DFT results

formula; space group; case; method; remark; result; experiment
ordered Sn1.5Ge1.5N4; P-6; +2% strain along [1-100], no Poisson relaxation; DFT-PBEsol; doubtful: the differences between the cells may be largely numerical noise or rounding; m_e* 0.15 m_0; -
CuRh2; I4/mcm; +1.5% biaxial (100) strain at constant perpendicular cell length; DFT (LDA); -; total magnetic moment per atom 0.49 μB/atom; -
Sn4S2SeTe; C2/m; -0.5% biaxial strain in the (100) plane; DFT-PBEsol; -; volume 25.8 Å3/atom; -
BaMnSb2; I4/mmm; at 2 gigapascals; DFT-r2SCAN; -; volume change -4.518 %; -
CHfNV; P4/mmm; biaxially strained by +2% in the (001) plane; DFT-PBE; -; "DOS within ~0.2 eV of E_F 0.738 states/eV per atom; Fermi velocity averaged over the Fermi surface 3.667 10⁵ m/s; average in-plane normal stress (+ tensile, − compressive) 9.810 GPa"; -
Mo2Se8SnTi; C2/m; -3% [001] uniaxial strain; RPBE; -; computed energy gap 0.00 eV; -
CsF10V3; Pmma; -; DFT-r2SCAN; -; computed gap between occupied and unoccupied bands at the sampled k-points (may overestimate the band gap, reported as 0 below 0.1 eV) 0.79 eV; -
CdS3Se3Sn3Zn2; P31m; -; PET-OMAD-S (machine-learned potential); -; formation energy per atom -0.40 eV/atom; -
CsTlF3; Fm-3m; +1.6% biaxial strain in the (110) plane; DFT-PBEsol; -; "ΔE vs. the undeformed cell 1.034 meV/atom; average in-plane normal stress (+ tensile, − compressive) 0.478 GPa"; -
Au6GaSb; Pmm2; -; PBE+D3(BJ); -; computed energy gap 0.00 eV; -
MgPbSe2; P4mm; at 2 gigapascals; DFT-PBE; doubtful; DOS within ~0.2 eV of E_F 0.030 states/eV per atom; -
thortveitite-type dicalcium diarsenate; -; -; DFT-r2SCAN; doubtful; hole eff. mass (directional harmonic avg.) 2.034 m_0; -
AsGa3P2; P3m1; +1.6% biaxial (0001) strain at constant perpendicular cell length; GLLB-SC; -; hole eff. mass (directional harmonic avg.) 0.188 m_0; -
CMoN3TaW2; P3m1; -; DFT-PBE; -; volume 10.5 Å3/atom; -
bismuth iron oxide (BiFeO3); R3c; -; DFT-PBEsol; not the ground state; volume 11.5 Å3/atom; volume 12.46 Å³/atom (298 K, diffraction)
AlLuO3; P3m1; -; DFT-PBEsol; -; volume 11.4 Å3/atom; -